DFT results

- Sc2O2S (No. 164), uniaxial strain ε = -1.5% along [0001]: HSE06 hybrid DFT theoretical minimum direct band gap 4.010 eV
- rutile TiO2: GGA-PBEsol (remark: doubtful) frequency of the lowest Γ-point optical mode (negative values denote imaginary frequencies) 66.11 cm⁻¹
- AuCa2As (No. 225): GGA-PBEsol ΔHf -0.97 eV/atom
- HgCa2SSe2 (No. 36): GGA-PBEsol low-frequency dielectric constant 12.1
- 15R-SiC (R3m), -0.8% uniaxial strain along [11-20]: GGA-PBEsol volume 10.3 Å^3/atom [experiment: unstrained SiC (P3m1): volume 10.34 Å³/atom (diffraction)]
- MgS (No. 136): SCAN+rVV10 volume 23.2 Å^3/atom [experiment: MgS (Fm-3m): volume 17.61 Å³/atom (diffraction)]
- ordered ScSb0.5As0.5 (No. 123): DFT-LDA N(E) within ~0.4 eV of EF 0.182 states/eV per atom, mixing enthalpy with respect to Fm-3m ScSb and Fm-3m ScAs 63.39 meV/atom
- ordered PtS1.25Te0.75 (No. 156): DFT-LDA ΔHf -0.39 eV/atom
- Pb5SSe3Te (No. 160): HSE12 theoretical Eg 0.87 eV
- SnCuAu2 (No. 160): vdW-DF-cx N(E) within ~0.2 eV of EF 0.350 states/eV per atom, mean Fermi speed 9.585 10⁵ m/s
- ordered Mg0.5Hg0.5Te (No. 12): SG4 (remark: without LO-TO splitting) ω_max(Γ) 223 cm⁻¹
- Sn2Al3RhY3 (No. 189): HSE06 hybrid DFT single-crystal elastic constant C33 172.0 GPa, single-crystal elastic constant C44 86.83 GPa, Poisson's ratio (Voigt–Reuss–Hill average) 0.214, longitudinal sound speed in the polycrystalline material 5.358 km s⁻¹, polycrystalline transverse sound velocity 3.233 km s⁻¹, ΘD (elastic) 381.9 K